Computed values

Formula	Symmetry	System	experiment	Theory	Remark	Highest phonon wavenumber at q = 0 (without LO–TO splitting) [cm^-1]
CsCl-type iron monoaluminide	-	-	-	LDA	without LO-TO splitting	368
YLuO3	P3m1	-	-	PBE	without LO-TO splitting	503
Co₃Ni₂Si₁₀	C2/m	-	-	PBEsol	without LO-TO splitting	413
niobium diselenide	-	isolated sheet, ε_biax = -0.5% in plane	-	GFN1-xTB (tight binding)	without LO-TO splitting	272
CuCoNi₂	F4̄3m	-	-	PBEsol	without LO-TO splitting	276
KLaZr₂O₆	P4/mmm	-	-	MACE-MPA-0 (machine-learned potential)	without LO-TO splitting	761
wurtzite magnesia	-	-	MgO (rocksalt, Fm-3m): highest zone-centre phonon = 401 cm⁻¹ (powder, IR absorption)	PBE	without LO-TO splitting	516
KSrIn₃P₄	P4̄3m	-	-	PBEsol	without LO-TO splitting	378